Heusler VNi₂Sn | PBE (remark: not the ground state) | largest local magnetic moment (spin contribution) 0.712 μ_B
manganese(II) telluride [P6₃/mmc] | r²SCAN | largest local magnetic moment (spin contribution) 4.001 μ_B [measured: ordered moment 4.62 μB (for Mn, at 2 K, by neutron diffraction, on a single crystal)]
R-phase BFO | SCAN | largest local magnetic moment (spin contribution) 3.953 μ_B [measured: ordered moment 3.9 μB (for Fe, give or take 0.2, including the spin that spreads onto neighbouring oxygen, at 5 K, by inelastic neutron scattering, on a single crystal)]
SrCa2V2O8 [R-3m] | PBE+U | largest local magnetic moment (spin contribution) 0.000 μ_B
Gd₂ZnP₃ [Pnma] | PBE+U | largest local magnetic moment (spin contribution) 6.900 μ_B
Tl₂Ti₃MnO₉ [C2/m] | PBE+U | largest local magnetic moment (spin contribution) 3.110 μ_B
Mn₃CrSiO₇ [P6₃] | PBE+U | largest local magnetic moment (spin contribution) 4.510 μ_B
CrO2 [Pnma], spins alternating (010) planes | r²SCAN | largest local magnetic moment (spin contribution) 2.005 μ_B
Sr3Eu2Rh14B10 [Fmmm] | PBE+U | largest local magnetic moment (spin contribution) 6.710 μ_B
B2 MnPd [Pm-3m] | WC (remark: doubtful: the cells may differ in a second way, such as a distortion that only some of them made, so their differences needn't come from the stated change) | largest local magnetic moment (spin contribution) 3.780 μ_B [measured: MnPd (P4/mmm): ordered moment 4.4 μB (for Mn, neutron diffraction)]
neodymium oxide bromide [Cmme] | HSE06 | largest local magnetic moment (spin contribution) 2.830 μ_B
Mn₂STe [Cm] | HSE06 | largest local magnetic moment (spin contribution) 4.255 μ_B
CsMnBi [P4/nmm] | LDA | largest local magnetic moment (spin contribution) 4.067 μ_B [measured: ordered moment 4.33 μB (powder, for Mn, 8.5 K, neutron diffraction)]
HfVO₄ [P2₁], ferromagnetic | PBEsol | largest local magnetic moment (spin contribution) 0.993 μ_B
Hf3VS8 [P-3m1], +2% biaxial strain in the (0001) plane | HSE03 | largest local magnetic moment (spin contribution) 1.160 μ_B
Rb₂MnSe₂ [Ibam], at the lattice parameters of Rb₂MnS₂ | PBEsol | largest local magnetic moment (spin contribution) 4.083 μ_B